HfMoPt8 [P-1], +2.4% uniaxial strain along [001] by vdW-DF => volume per atom 17 Å^3/atom
OsSnSe [Pmn21, No. 31] by GGA-PBEsol => K0 141 GPa
Ti2ZrMoC4 [C2/m], +0.75% biaxial strain in the (001) plane by PET-OMat-S (machine-learned potential) => volume per atom 11 Å^3/atom
ZrTaN2 [P4/mmm, No. 123] by LAK (remark: doubtful: it includes the strain energy of another functional's geometry) => formation energy -1.3 eV per atom
Sn2CGe [P3m1], +1% uniaxial strain along [0001] by AM05 => average DOS within approximately ±0.2 eV of the Fermi level 0.208 states/eV per atom, mean magnitude of the group velocity on the Fermi surface 3.992 10⁵ m/s, E(ε) − E(0) 1.002 meV/atom, tension-positive uniaxial stress 1.403 GPa
RuPdNiSi6 [I4mm, No. 107] by TPSS => average DOS within approximately ±0.2 eV of the Fermi level 0.295 states/eV per atom
ordered Ga1.5Al0.5O3 [Cm, No. 8], at 5 GPa by HSE06@PBE => calculated minimum direct band gap 4.440 eV [lab value: Ga1.5Al0.5O3 (alloy, monoclinic beta, C2/m): band gap 5.15 eV (film, XPS energy loss onset)]
KCr2F7 [Cmmm, No. 65] by PBE+U => formation energy -3.0 eV per atom
TlCu7O4 [C2/m] by PBE+D4 => calculated minimum direct band gap 0.556 eV
Ga2NAs [Cm, No. 8] by r²SCAN (remark: doubtful: it includes the strain energy of another functional's geometry) => formation energy -0.3 eV per atom
SiSBr2 [C2/m, No. 12] by r²SCAN (remark: doubtful: it includes the strain energy of another functional's geometry) => formation energy -0.2 eV per atom
YSc2InN4 [Pmmm, No. 47], +2% biaxial strain in the (100) plane by GGA-PBEsol => unit-cell parameter a 3.245 Å, cell length b 4.765 Å, c 6.597 Å, density 5.693 g/cm³, nearest-neighbor distance averaged over all atoms 2.303 Å, minimum distance from N to its nearest neighbors 2.287 Å
ordered Zr0.5Hf0.5S2 [Pmmn, No. 59] by DFT-LDA (remark: doubtful) => mean electronic dielectric constant ε∞ 15.72, polarization-averaged long-wavelength refractive index 3.965
HfSi5N8 [I-4, No. 82] by r²SCAN (remark: doubtful: it includes the strain energy of another functional's geometry) => formation energy -1.2 eV per atom
HfTaSi2 [P4/mmm] by r²SCAN => average DOS within approximately ±0.2 eV of the Fermi level 0.476 states/eV per atom, mean magnitude of the group velocity on the Fermi surface 5.408 10⁵ m/s, G_VRH 66.44 GPa, VRH-averaged elastic modulus E 172.9 GPa, C11 228.4 GPa, C12 157.6 GPa
HfZrTa2Te8 [P2/m] by PBE+D3(BJ) => formation energy -0.6 eV per atom
Rb2CrO3 [Cmce, No. 64] by PBE+U => net magnetization 0.0 μB per atom
CsKSiF6 [F-43m, No. 216] by GGA-PBEsol => volume per atom 17 Å^3/atom
SnSi5 [Imm2] by GGA-PBEsol => density 3.245 g/cm³, nearest-neighbor distance averaged over all atoms 2.385 Å, unit-cell parameter a 3.963 Å, cell length b 11.89 Å, c 5.628 Å, average of the 4 shortest interatomic distances from the Sn site 2.569 Å
Bi2Se3 (bismuth(III) selenide), freestanding sheet by GGA-PBE => calculated band gap 0.9 eV
Co2As (dicobalt arsenide) [P4/nmm, No. 129] by GGA-PBEsol => volume per atom 12 Å^3/atom [lab value: Co2As (P-62m): volume 12.40 Å³/atom (diffraction)]
NbNiAl2 [I-4m2] by GGA-PBEsol => C13 116.3 GPa, C33 200.4 GPa, C44 50.90 GPa, ν (Hill average) 0.355
HfZr2SiO8 [Pm] by vdW-DF2 => volume per atom 12 Å^3/atom
ordered Mg0.125Cd0.375Zn0.5O [Pm, No. 6], +2.25% uniaxial strain along [001], other dimensions held by B3LYP => calculated band gap 2.2 eV
RuIr3Ni2Si3 [P3m1, No. 156], -3% uniaxial strain along [0001], other dimensions held by r2SCAN+rVV10 => average DOS within approximately ±0.2 eV of the Fermi level 0.633 states/eV per atom
Ge2SbInS5 [P3m1, No. 156] by HSE (remark: doubtful: the gap is so narrow that the bands may be crossed or inverted) => calculated band gap 0.1 eV
fcc Ir [Fm-3m] by GFN1-xTB (tight binding) => K0 212 GPa [lab value: bulk modulus 363 GPa]
YScN2 [P4/mmm, No. 123] by GGA-PBEsol => formation energy -1.9 eV per atom
2H-Si0.5Ge0.5, -2.25% uniaxial strain along [1-100], other dimensions held by PW91 => lowest zone-centre optic mode frequency (negative when imaginary) 68.94 1/cm
InTe (indium monotelluride) [C2/m, No. 12], -4.5% biaxial strain in the (001) plane by HSE06@PBE => calculated minimum direct band gap 0.897 eV [lab value: unstrained InTe (I4/mcm): band gap 0.22 eV (polycrystal, optical absorption)]
In2SbF, sheet by GGA-PBEsol => nearest-neighbor distance averaged over all atoms 2.464 Å, geometric thickness (center to center of the outermost atoms) 3.421 Å, unit-cell parameter a 4.579 Å, average of the 4 shortest interatomic distances from the F site 2.553 Å
ordered Ge0.875Si0.125 [P3m1, No. 156] by PET-OMat-S (machine-learned potential) => formation energy 0.0 eV per atom